crystal & space group & system & theory & remark & result & experiment \\
\hline
TiTe3 & P21/m, No. 11 & - & rVV10 & - & minimum optical phonon frequency ω_min at the Γ point (imaginary modes negative) 27.25 cm-1 & - \\
BeCdSeTe & Pmm2, No. 25 & - & GGA-PBEsol & doubtful & ⟨ε∞⟩ 7.932; n_avg (long-wavelength limit, mean over directions) 2.816 & - \\
CaMgCdSb2 & Cm, No. 8 & - & GGA-PBEsol & - & directional harmonic mean hole mass ⟨1/mh*⟩⁻¹ 0.167 m_0; polycrystalline shear modulus in the Voigt-Reuss-Hill approximation 25.49 GPa; aggregate Young's modulus Y (VRH) 64.11 GPa; highest Gamma-point phonon wavenumber of the calculated cell 247.0 cm-1; mixing enthalpy with respect to P-3m1 CaMg2Sb2 and P-3m1 CaCd2Sb2 -10.11 meV atom⁻¹; Poisson's ratio (Voigt–Reuss–Hill average) 0.258 & - \\
Cs2RbPF6 & Fm-3m, No. 225 & - & PET-MAD-S 1.6 (machine-learned potential) & - & average volume per atom 20.1 Å3/atom & - \\
NiInGe & F-43m, No. 216 & - & PET-OMat-S (machine-learned potential) & - & polycrystalline longitudinal sound velocity 4.141 km s⁻¹; S-wave velocity of the polycrystalline material 1.849 km s⁻¹; Debye temperature (elastic) 237.6 K & - \\
Ti4V4C3N & I4mm & - & HISS & - & calculated bandgap 0.00 eV & - \\
GeSi5C6 & Pmm2, No. 25 & constrained to the SnSi5C6 lattice & TASK & - & calculated bandgap 1.98 eV & - \\
PdAu4Sn & C2/m, No. 12 & +0.75% equibiaxial strain in (010) & r²SCAN & - & density of states N(E) averaged over approximately EF ± 0.2 eV 0.325 states/eV per atom; strain energy per atom 0.584 meV atom⁻¹; mean biaxial stress (tension positive) 0.687 GPa & - \\
Zr6CB5 & P4/mmm, No. 123 & - & GGA-PBEsol & - & ΔHf -0.49 eV per atom & - \\
Mg2HgZn2O5 & R3m, No. 160 & under 6 GPa & HSE06 & - & average volume per atom 12.3 Å3/atom & - \\
Mg2Zn2SnPbO8 & C2/m, No. 12 & - & HSE12 & - & average volume per atom 11.7 Å3/atom & - \\
SnMoS2Se2 & P-6m2 & - & LDA & - & calculated bandgap 0.00 eV & - \\
TaTi3C4 & Pm-3m, No. 221 & - & r²SCAN & - & lattice constant a 4.366 Å; ρ_calc 7.436 g/cm3; avg. NN distance rNN 2.183 Å & - \\
CaTiO3 & R-3, No. 148 & - & r²SCAN & - & calculated bandgap 4.15 eV & CaTiO3 (orthorhombic perovskite, Pnma): band gap 3.5 eV \\
Ta4FeCo & I422, No. 97 & [110], [001] shear strain component = +4.5% & r²SCAN & without LO-TO splitting & top zone-centre optical mode 304 cm-1 & - \\
KCdIrH6 & F-43m & - & GGA-PBEsol & - & calculated bandgap 3.33 eV & - \\
3R-TaS2 & R3m & -2% biaxial strain in the (0001) plane & r²SCAN+rVV10 & - & density of states N(E) averaged over approximately EF ± 0.2 eV 0.710 states/eV per atom; mean carrier speed at the Fermi energy 2.833 10⁵ m/s; strain energy per atom 14.57 meV atom⁻¹; mean biaxial stress (tension positive) -6.035 GPa & - \\
Na2TlPBr6 & R-3 & - & MACE-MPA-0 (machine-learned potential) & without LO-TO splitting & top zone-centre optical mode 260 cm-1 & - \\
BaSr2S3 & Immm, No. 71 & - & GGA-PBEsol & - & average volume per atom 29.8 Å3/atom & - \\
LiCdBO3 & P-1, No. 2 & - & GGA-PBEsol & - & minimum optical phonon frequency ω_min at the Γ point (imaginary modes negative) 69.08 cm-1; ⟨ε∞⟩ 3.372; n_avg (long-wavelength limit, mean over directions) 1.836 & - \\
Cs2Ga2SeTe3 & C2, No. 5 & - & GGA-PBEsol & - & calculated bandgap 1.39 eV & - \\
Sc2AuAg & P4/mmm & - & r²SCAN & - & average volume per atom 19.6 Å3/atom & - \\
BSiPN4 & R3, No. 146 & - & PET-OMat-S (machine-learned potential) & - & incompressibility 205 GPa & - \\
Ca4Au4Bi3As & Imm2, No. 44 & - & PET-OMat-S (machine-learned potential) & - & average volume per atom 26.2 Å3/atom & - \\
FrRb2Ag3As2 & R-3m, No. 166 & - & GGA-PBEsol & - & effective mass of electrons 0.26 m_0 & - \\
Ca2SnO4 & Pbam, No. 55 & -1.5% equibiaxial strain in (001) & GGA-PBEsol & without LO-TO splitting & top zone-centre optical mode 613 cm-1 & - \\
Sr2Ca2Cd2P2BiSb & Cm, No. 8 & - & HSE06 & - & minimum optical phonon frequency ω_min at the Γ point (imaginary modes negative) 42.63 cm-1 & - \\
CaNiCuSi & P63mc & - & PET-OMat-S (machine-learned potential) & - & incompressibility 76 GPa & - \\
RbGaC2O6 & R-3, No. 148 & - & r²SCAN & doubtful & directional harmonic mean hole mass ⟨1/mh*⟩⁻¹ 4.405 m_0 & - \\
HfMoGe & Pnma & +4.5% biaxial strain in the (100) plane, other dimensions held & WC & - & density of states N(E) averaged over approximately EF ± 0.4 eV 0.539 states/eV per atom & - \\
Mg2PtO4 & Cmmm & - & SG4 & - & minimum optical phonon frequency ω_min at the Γ point (imaginary modes negative) 153.7 cm-1 & - \\
Y2CuZnP2O2 & P-4m2, No. 115 & - & r²SCAN & - & ρ_calc 5.244 g/cm3; avg. NN distance rNN 2.314 Å; lattice constant a 3.822 Å; cell length c 8.687 Å; average nearest-neighbor distance at the 4-coordinate P site 2.409 Å & - \\